Formula & Symmetry & Functional & Remark & Result & expt. \\
\hline
Cu & Fm-3m, no. 225 & MS2 & - & longitudinal sound velocity 5.17 km s⁻¹; transverse sound velocity 2.56 km s⁻¹; θD 374 K & longitudinal speed of sound = 4760 m/s (298 K, annealed), transverse speed of sound = 2.26 km/s (polycrystal, 293 K), Debye temperature = 347 K (compiled low-temperature limit) \\
Tl2SeO4 & Pnma, no. 62 & PBE0 & it relaxed far from the starting structure & a-axis lattice constant 8.209 Å; length of lattice vector b 5.921 Å; unit cell dimension c 11.633 Å & a = 7.927, b = 6.086, c = 10.934 Å (291 K, diffraction, on the paper's own axes) \\
rock salt ZrN & Fm-3m, no. 225 & revTPSS & - & a-axis lattice constant 4.581 Å & a = 4.577 Å (fcc) \\
YVO4 & I41/amd, no. 141 & DFT-r2SCAN & - & V/N 13.3 Å3/atom & volume = 13.28 Å³/atom (diffraction) \\
YAB (YAl3(BO3)4) & - & r²SCAN+D4, Reuss's bound, as under hydrostatic pressure & - & B0 199 GPa & - \\
Pd3P2S8 & P-3m1 & BLYP & it relaxed far from the starting structure & formation enthalpy -0.35 eV atom⁻¹ & - \\
BaGd2CuO5 & Pnma & r²SCAN+U & - & V/N 14.2 Å3/atom & volume = 14.16 Å³/atom (diffraction) \\
C15 PrPt2 & - & revPBE+D3 & - & formation enthalpy -0.96 eV atom⁻¹ & - \\